Simulation summary

Within r2SCAN+rVV10, tetragonal GaGe2Bi (No. 122) is found to have a shear modulus G of 31 GPa and an elastic modulus (E) of 79 GPa.

triclinic Ca7Zn24SnO32 (No. 1) was studied in B3LYP, where its mass density equals 4.75 g/cm³ and its formation energy ΔEcp relative to the most competing phases equals 92 meV/atom.

AgAu4 (I4/m) was studied in r2SCAN+rVV10, where its enthalpy of formation equals -0.04 eV per atom.

The (311) facet of monoclinic In2Sn5Bi2 (No. 12) was studied in r2SCAN+rVV10, where its γ_surf equals 0.27 J m-2.

Within DFT (r2SCAN), chalcopyrite ZnSiAs2 (I-42d) is found to have an incompressibility of 77 GPa.

Within DFT (r2SCAN), the (100) facet of monoclinic NaTaSiO5 (No. 15) is found to have a γ_surf of 1.14 J m-2.

The (104) facet of tetragonal MnFe3Al4 (No. 123) was studied in RPBE, where its ΔE_H (RPBE) equals -0.49 eV, its adsorption energy of OH calculated with the RPBE functional equals -0.80 eV and its difference in adsorption energy (H minus OH) calculated with the RPBE functional equals 0.30 eV.

Within DFT (r2SCAN), the (0001) facet of hexagonal Sc10In3Te3 (No. 189) is found to have a r²SCAN adsorption energy E_ads of molecularly adsorbed H2O of -1.04 eV.

Within DFT (r2SCAN), chalcopyrite CuAlTe2 is found to have a mass density of 5.24 g/cm³, a formation energy ΔEcp relative to the most competing phases of -37 meV/atom and a crystal binding energy relative to isolated atoms of 3.43 eV per atom. Experimentally, it has a density of 5.5 g/cm³ (chalcopyrite).

Within hybrid DFT (HSE06), delafossite CuFeO2 is found to have a largest atomic magnetic moment of 4.06 Bohr magnetons and a Js of 1.27 T. In experiments on it, the ordered moment is 4.4 μB (delafosite, for Fe) and the saturation moment per atom is 1.25 μB (delafossite, rhombohedral, powder, in a saturating field, 8 K, pulsed-field magnetization).

The (10-12) facet of trigonal Hf2NbC3 (No. 164) was studied in DFT (r2SCAN), where its workfunction equals 3.62 eV.

Within DFT (r2SCAN), tetragonal MgNi12Al3 (No. 123) is found to have an equilibrium crystal shape (ECS) elongation of 1, a particle flatness (Wulff model) of 1.12, a weighted surface energy of the Wulff shape of 2.077 J m-2, an E_f of a 5 nm nanoparticle of -0.139 eV per atom and an ECS sphericity of 0.93.

A neutral Se vacancy (VSe) in rhombohedral CdIn4As4Se (No. 160) (under selenium-rich conditions) was studied in r2SCAN+rVV10, where its formation energy equals 2.85 eV.

Within DFT (r2SCAN), orthorhombic Hf3Ni4As4 (No. 71) is found to have a shear modulus G of 64 GPa and an elastic modulus (E) of 169 GPa.

Ag2HgSiTe3Se (Cm) was studied in HSE06 with spin-orbit coupling, where its difference between the minimum direct gap and the fundamental gap (HSE06+SOC) equals 0.00 eV.

Within HSE06+D3, orthorhombic CdBeS2 (No. 33) is found to have a V/N of 18.3 Å³ per atom.